Simulation summary

The (100) surface of TaRhCoZn [I-4m2] (4.0 Å film) was studied in HSE06 hybrid DFT, where its DOS near E$_{F}$ (about ±0.2 eV) equals 0.456 states/eV per atom. Fe substituting for Ru in Ta3Ru [P4/mmm] (1 in 8) was studied in v2-sregTM, where its DOS near E$_{F}$ (about ±0.4 eV) equals 0.545 states/eV per atom, its near-E$_{F}$ spin polarization equals 6.24 %, its total spin magnetic moment of the cell equals 0.751 μB and its maximum spin magnetic moment on a single atom equals 1.359 μB. A Vac$_{\mathrm{Cu}}^{0}$ center (4-fold site) in CaCuO$_{2}$ [Cmmm] (32-atom cell, from the pure elements) was studied in DFT-LDA (remark: doubtful: it includes the strain energy of another functional's geometry), where its formation energy E$_{f}$ equals 0.25 eV. Within PBEsol+DMFT, a neutral missing oxygen atom (VO) (site 1 of 3) in α-B2CuO6Sr2 (44-atom cell) is found to have a maximum PM-phase persistent d-shell moment of 0.842 μB and a largest instantaneous d-shell magnetic moment of 0.937 μB. S substituting for O (next to 2 Al and 1 Pt) in PtAlO4 [I41md] (1 in 16) was studied in r2SCAN meta-GGA, where its substitution energy E$_{sub}$ equals 3.32 eV. The (0 1 0) facet of gamma-CsPbI$_{3}$ [Pnma] (9.5 Å film) was studied in r2SCAN meta-GGA, where its EA equals 2.76 eV. In$_{4}$TeS$_{3}$ [Fmm2] was studied in PET-MAD-S 1.6 (machine-learned potential), where its Γ-point frequency of the computational cell's topmost phonon branch equals 319.4 cm^-1. Within EV93, the (100) surface of Rb2SrSnTe4 [I-42m] (13.0 Å film) is found to have an ionization potential of 5.01 eV. hR24-WB3 [R-3m] was studied in DFT (PBEsol), where its calculated bandgap equals 0.00 eV. Within r2SCAN+rVV10, the (10$\bar{1}$0) facet of Hf$_{2}$NiAsP [P6$_{3}$/mmc] (6.5 Å film) is found to have an electron work function of 4.03 eV. The (0 0 1) facet of IrNi [I4$_{1}$/amd] (5.6 Å film) was studied in r2SCAN meta-GGA, where its average nearest-neighbor distance equals 2.564 Å, its film thickness (nucleus to nucleus) equals 3.666 Å and its shortest interatomic contact equals 2.559 Å. A Sb$_{\mathrm{Co}}$ center (6-fold site) in Hf$_{4}$Co$_{7}$Ge$_{6}$ [Im$\bar{3}$m] (1 in 14) was studied in r2SCAN meta-GGA, where its DOS near E$_{F}$ (about ±0.4 eV) equals 0.679 states/eV per atom. Within mBEEF, an O$_{\mathrm{i}}^{0}$ center in Mo$_{6}$PtAl [P$\bar{4}$m2] (32-atom cell) is found to have a DOS near E$_{F}$ (about ±0.4 eV) of 0.637 states/eV per atom. An In$_{\mathrm{Sn}}$ center in MgGa$_{2}$SnN$_{4}$ [I$\bar{4}$2m] (1 in 4) was studied in r2SCAN meta-GGA (remark: doubtful), where its total spin magnetic moment of the cell equals 0.402 μB and its maximum spin magnetic moment on a single atom equals 0.082 μB. A Cs$_{\mathrm{Ba}}$ center (12-fold site) in Ba$_{3}$SrTa$_{2}$O$_{9}$ [P$\bar{3}$m1] (11.1% Cs) was studied in r2SCAN meta-GGA, where its lattice parameter along the a axis equals 6.024 Å, its unit cell dimension c equals 7.412 Å, its avg. dopant–NN distance (12 neighbors) equals 3.110 Å and its ΔV$_{atom}$/V$_{atom}$ equals -0.055 %. Within MS0, the (1 0 0) facet of Y$_{2}$Ag$_{2}$Sn [P4/mbm] (15.2 Å film) is found to have an electron work function of 3.13 eV. A sheet of ZrP2O6F2 [P-3m1] (1 layer) was studied in r2SCAN+D3(BJ)-ATM, where its EA equals 3.41 eV. Within DFT-LDA, the (1 0 1) facet of WPt$_{3}$Cu$_{2}$ [P4/mmm] (8.0 Å film) is found to have a DOS near E$_{F}$ (about ±0.2 eV) of 0.680 states/eV per atom. The (11-20) surface of rhombohedral Cl6InLi2Rb [No. 148] (6.4 Å film) was studied in DFT (PBEsol), where its ionization potential equals 7.14 eV. The (1 0 0) facet of NaCdPS$_{4}$ [I$\bar{4}$] (12.8 Å film) was studied in HSE06 hybrid DFT, where its EA equals 3.12 eV. Within MACE-MPA-0 (machine-learned potential), a Ta$_{\mathrm{Mg}}^{0}$ center in MgTaIr$_{2}$ [P4/mmm] (32-atom cell, from the pure elements) is found to have a formation energy E$_{f}$ of -0.10 eV. The (0 1 0) facet of Ba$_{2}$SeTe [Pmmn] (6.8 Å film) was studied in r2SCAN meta-GGA, where its ionization potential equals 4.36 eV. Within HSE06 hybrid DFT, La2Y2PtCu3 [Pmm2] is found to have a DOS near E$_{F}$ (about ±0.4 eV) of 0.681 states/eV per atom, a Hill-averaged shear modulus G$_{H}$ of 19.47 GPa, a Hill-averaged Young's modulus of 52.94 GPa, a Γ-point frequency of the computational cell's topmost phonon branch of 151.6 cm^-1, a Poisson's ratio (Voigt–Reuss–Hill average) of 0.359 and a speed of sound (longitudinal, polycrystalline) of 3.487 km/s. Within optPBE-vdW, TiVN$_{2}$ [P4/mmm] is found to have a bulk modulus B of 289 GPa. The (001) surface of Co8Ga [I4/mmm] (7.0 Å film) was studied in HSE06 hybrid DFT (remark: doubtful: the cells may be in different spin or electronic states, so their differences needn't come from the stated change), where its electron work function equals 4.14 eV. A sheet of NiCl2 [P63mc] (1 layer) was studied in MS2 (remark: doubtful), where its electron effective mass m* equals 1.45 m0. Within HSE06 hybrid DFT, an Al$_{\mathrm{Sn}}$ center (next to 3 Ge and 1 Sn) in Sn$_{3}$Ge$_{3}$Si$_{2}$ [Pm] (1 in 12) (remark: doubtful: it includes the strain energy of another functional's geometry) is found to have a substitution energy E$_{sub}$ of 0.21 eV. Within rVV10, S substituting for I in H4NI [P4/nmm] (1 in 8) is found to have a total spin magnetic moment of the cell of 1 μB and a maximum spin magnetic moment on a single atom of 0.479 μB. Within DFT (PBEsol), the (11$\bar{2}$0) facet of CoPtGe$_{4}$ [R$\bar{3}$m] (8.1 Å film) is found to have an electron work function of 4.85 eV. A Bi$_{\mathrm{Au}}$ center in Pd$_{2}$AuSe$_{3}$ [P$\bar{3}$m1] (1 in 6) was studied in r2SCAN+SOC, where its DOS near E$_{F}$ (about ±0.4 eV) equals 0.260 states/eV per atom. SnBr2 [P63/m] was studied in DD-RSH-CAM, where its calculated widest band gap in the vicinity of the Fermi level equals 3.817 eV and its calculated E$_{LUMO}$ − E$_{HOMO}$ equals 3.817 eV. As measured, SnBr2 (Pnma) has a band gap of 3.5 eV (single crystal, 300 K, optical absorption). The (11$\bar{2}$0) facet of Pd$_{2}$NiGe$_{4}$ [R$\bar{3}$m] (3.9 Å film) was studied in HSE12s, where its electron work function equals 4.81 eV.